Eu5Cd2Sb5F (Cmcm): theory against experiment

Volume. Calculations give 28.13 Å³/atom with r2SCAN+rVV10. Experiment gives 29.02 Å³/atom (120 K, diffraction).